Computed values

| crystal | symmetry | system | lab value | theory | remark | result |
|---|---|---|---|---|---|---|
| S3 Se1 Zr2 | No. 12 | - | - | rVV10 | - | lowest optical phonon at the zone centre (negative if imaginary) 49.12 cm⁻¹ |
| UNi2Sn | Fm-3m | (110) surface, 4.5 Å film | - | PET-OMat-S (machine-learned potential) | - | surface energy 1.18 J/m² |
| Pt2GaSi | P21/m | (001) surface, 12.5 Å film | - | HSE | - | density of states within about 0.2 eV of the Fermi level 0.237 states/eV per atom |
| L12 Fe<sub>3</sub>Pd | No. 221 | - | - | GGA-PBEsol | - | net moment 2.07 μB per atom |
| Cd1 S1(11-20) slab | No. 160 | 10.3 Å film | bulk Cd1 S1 (P63mc): band gap 2.58 eV (at 1.3 K) | HSEsol | - | calculated smallest direct gap 2.521 eV |
| CdHg2S2Se | Cmc21 | (010) surface, 10.9 Å film | - | SG4 | - | calculated smallest direct gap 0.742 eV |
| YCu2Si2 | Fmmm | - | - | r²SCAN | - | elastic Debye temperature 491.6 K |
| BiAsSe | Pnma | (110) surface, 5.2 Å film | - | HSE | doubtful: it includes the strain energy of another functional's geometry | surface energy 0.22 J/m² |
| Ba2 Ga2 O5 | No. 12 | - | - | r²SCAN | - | energy of formation -2.49 eV per atom |
| MoRhCo2 | P3m1 | (11-20) surface, 8.0 Å film | - | DFT-LDA | - | density of states within about 0.2 eV of the Fermi level 1.426 states/eV per atom; spin polarisation near the Fermi level -28.13 %; largest spin moment on one atom 1.866 μB |
| L12 Pd<sub>3</sub>Sn | No. 221 | Zr at the Pd position, 1 in 24 | - | GGA-PBEsol | - | calculated gap between filled and empty levels 0.000 eV |
| Ba2 Ga2 Ge1 Sb6 Sn1 | No. 6 | - | - | optB86b-vdW | - | density of states within about 0.4 eV of the Fermi level 0.231 states/eV per atom |
| cubic perovskite SrFeO3 | Pm-3m | Ir substituting for Sr, 1 in 8 | - | HSE | doubtful | net spin moment of the cell 33 μB; largest spin moment on one atom 4.044 μB |
| Ni3 Ru1 Si4 | No. 146 | Sb at the Si position (next to 6 Ni, 1 Ru and 6 Si), 1 in 16 | - | r²SCAN | - | substitution energy 2.36 eV |
| Ba1 Nb2 O8 Sn1 | No. 12 | - | - | r²SCAN+rVV10 | - | calculated smallest direct gap 4.894 eV |
| Bi4 S2 Sb2 Se4 Te3 | No. 2 | - | - | r²SCAN+D3(BJ) | - | energy of formation -0.30 eV per atom |
| Pt3 Se8 Ti1 | No. 164 | neutral Se vacancy (site 3 of 4), 36-atom cell | - | r²SCAN+SOC | - | density of states within about 0.4 eV of the Fermi level 0.291 states/eV per atom |
| Au2 Co1 Sc3 | No. 123 | neutral Sc on the Co site, 24-atom cell, from the pure elements | - | BEEF-vdW | doubtful: it includes the strain energy of another functional's geometry | defect formation energy 2.20 eV |
| Ti3ZnN | P63/mmc | As substituting for N, 1 in 6 | - | r²SCAN | - | density of states within about 0.4 eV of the Fermi level 0.530 states/eV per atom |
| Cu2 Se4 Sn1 Tl2(110) slab | No. 42 | 4.0 Å film | - | r²SCAN | - | calculated smallest direct gap 1.097 eV |
| Ga7 Ir2 Sc1 | No. 69 | - | - | r²SCAN | - | lattice constant a 5.868 Å; lattice constant b 5.876 Å; lattice constant c 19.77 Å |
| Co1 S1 Se1 | No. 198 | P at the S position, 1 in 8 | - | r²SCAN | - | lattice constant a 5.624 Å; mean distance from the doped site to its 4 nearest neighbours 2.288 Å; change in volume per atom -0.335 % |
| Ba1 Ir1 O6 Pt1 | No. 149 | - | - | r²SCAN | - | largest spin moment on one atom 1.154 μB |
| SrCo2Ga2 | I4/mmm | - | - | r²SCAN | - | density of states within about 0.2 eV of the Fermi level 0.348 states/eV per atom |